Computed values

Task: estimate the PBEsol result for ordered Sn0.5Ge0.5O2 (Cmmm).
Answer: lattice constant a 6.451 Å, lattice constant b 6.560 Å, lattice constant c 3.056 Å, density 6.558 g/cm³, mean distance to the nearest neighbour 1.929 Å and mean distance from Ge to its 6 nearest neighbours 1.924 Å

Task: estimate the PBE result for the (11-20) surface of yttrium scandium indium nitride (Y2ScInN4) (R-3m) (8.4-Å-thick slab).
Answer: ionization energy 3.34 eV

Q: What does PBEsol give for a neutral missing strontium atom in strontium hafnium tin oxide (Sr2HfSnO6) (I4/m) (pure-element reservoirs, 30-atom supercell)?
A: The formation energy is 9.26 eV.

In the lab, CaZn5 (P6/mmm) shows a = 5.416, c = 4.191 Å (CaZn5 type).
Task: estimate the PBE result for intermetallic CaZn5 (P6/mmm).
Answer: density 5.689 g/cm³, mean distance to the nearest neighbour 2.707 Å, lattice constant a 5.423 Å, lattice constant c 4.206 Å and mean distance from Zn to its 6 nearest neighbours 2.640 Å

Task: estimate the r2SCAN result for the (001) surface of MnP-type PdGe (Pnma) (9.5 Å film).
Answer: work function 4.65 eV

Q: What does LDA give for a neutral nitrogen self-interstitial in wurtzite GaN (P63mc) (N-rich case, periodic cell with 36 atoms) (remark: doubtful: it includes the strain energy of another functional's geometry)?
A: The formation energy is 3.92 eV.

Task: estimate the PBE result for the (010) surface of titanium cobalt platinum silicide (Ti2CoPtSi2) (P21/m) (5.6-Å-thick slab).
Answer: density of states within about 0.2 eV of the Fermi level 0.955 states/eV per atom

Q: What does PBE0@PBE give for the (11-20) surface of CaGaGeH (P3m1) (6.2 Å film)?
A: The electron affinity is 3.18 eV.

Q: What does PBE give for a 2D sheet of Bi4Sb2Se9?
A: The electron affinity is 4.91 eV.

Q: What does PBE+D3(BJ) give for neutral tellurium on the selenium site (site 2 of 3) in Hf4S2Se3Te3 (P3m1) (pure-element reservoirs, 36-atom supercell)?
A: The formation energy is 0.88 eV.

Task: estimate the revPBE result for aluminum indium gallium antimonide (AlIn3Ga4Sb8) (Cm) (remark: doubtful: it includes the strain energy of another functional's geometry).
Answer: formation energy -0.13 eV per atom

Task: estimate the r2SCAN result for a bismuth substitutional on magnesium in cubic perovskite KMgF3 (Pm-3m) (site fraction 1/7).
Answer: net spin moment of the cell 1 μB and largest spin moment on one atom 0.528 μB

Q: What does PBEsol give for an iron substitutional on ruthenium in intermetallic MgRuSn4 (I4/mcm) (site fraction 1/4)?
A: The lattice constant a is 6.712 Å, the lattice constant c is 11.25 Å, the mean distance from the doped site to its 10 nearest neighbours is 2.795 Å and the change in volume per atom is -0.618 %.

Q: What does LDA give for a 2D sheet of MoSeTe (R3m) (2 monolayers) (remark: doubtful)?
A: The electron affinity is 3.63 eV.

Q: What does MACE-MPA-0 (machine-learned potential) give for the (010) surface of Cs2O6BrCl (Cm) (6.4-Å-thick slab)?
A: The surface energy is 0.17 J/m².

In the lab, Cu2O (Pn-3m) shows a band gap of 2.02 eV.
Q: What does HSE06 give for Cu2O (Pn-3m)?
A: The calculated smallest direct gap is 1.983 eV.

Task: estimate the PBE result for ordered Na0.75Li0.25F (Pm-3m).
Answer: calculated band gap 6.43 eV

Q: What does PBEsol give for a neutral missing gallium atom in ordered Ga0.25Al0.75N (P3m1) (+3% biaxial (0001) strain, 32-atom supercell, elemental reference states)?
A: The formation energy is 7.47 eV.

Measurements on LaScO3 (Pnma) find a volume of 13.31 Å³/atom (diffraction).
Task: estimate the PBE result for orthorhombic LaScO3 (Pnma).
Answer: volume 13.6 Å³ per atom

Task: estimate the PBEsol result for the (010) surface of Al2B3P5 (Cm) (6.8-Å-thick slab).
Answer: surface energy 1.13 J/m²

Task: estimate the PBE result for the (001) surface of Ta4InTe4Se4 (F-43m) (5.6-Å-thick slab).
Answer: mean distance to the nearest neighbour 2.640 Å, distance between the film's outermost nuclei 3.307 Å and shortest distance between two atoms 2.514 Å

Task: estimate the r2SCAN result for a neutral missing niobium atom in ordered Ta0.6Nb0.4C (C2/m) (30 atoms per supercell).
Answer: density of states within about 0.4 eV of the Fermi level 0.254 states/eV per atom

Q: What does optB88-vdW give for the (11-20) surface of ferroelectric LiNbO3 (R3c) (5.1-Å-thick slab) (remark: doubtful: it includes the strain energy of another functional's geometry)?
A: The surface energy is 1.09 J/m².

Q: What does PBE give for the (11-20) surface of Hg2SSe (P3m1) (8.5 Å film) (remark: doubtful: it includes the strain energy of another functional's geometry)?
A: The surface energy is 0.10 J/m².

Q: What does r2SCAN give for a 2D sheet of magnesium tin oxide (MgSn3O4)?
A: The formation energy is -1.62 eV per atom.

When Al2O3 (rhombohedral, R-3c) is measured, the formation enthalpy is -1675.7 kJ/mol (298 K).
Q: What does PBE+D3(BJ) give for Al2O3 (R-3) (remark: doubtful: it includes the strain energy of another functional's geometry)?
A: The formation energy is -3.01 eV per atom.

Task: estimate the PBEsol result for ordered NiGe0.25Si0.75 (R3).
Answer: formation energy -0.42 eV per atom

Task: estimate the rev-vdW-DF2 result for a neutral silicon self-interstitial in ordered PtGe0.5Si0.5 (Pm) (32 atoms per supercell).
Answer: density of states within about 0.4 eV of the Fermi level 0.316 states/eV per atom

Q: What does r2SCAN give for Cu2Cd5 (P63/mmc)?
A: The density of states within about 0.4 eV of the Fermi level is 0.240 states/eV per atom.

Task: estimate the AM05 result for HfZr3O8 (P1).
Answer: electron effective mass 1.81 electron masses

Task: estimate the LDA result for the (010) surface of Ga3PAs2 (Imm2) (6.0-Å-thick slab).
Answer: electron affinity 5.00 eV

Q: What does SevenNet-0 (machine-learned potential) give for In2GaAl3P5N (P31m)?
A: The elastic constant C44 is 28.03 GPa, the highest zone-centre vibration of the computed cell is 395.8 cm⁻¹, the energy of mixing from In2GaAl3N6 and In2GaAl3P6 in the P31m structure is 87.67 meV/atom, the Poisson's ratio (Hill average) is 0.332, the Vickers hardness (empirical estimate) is 4.577 GPa and the longitudinal speed of sound in a polycrystal is 5.683 km/s.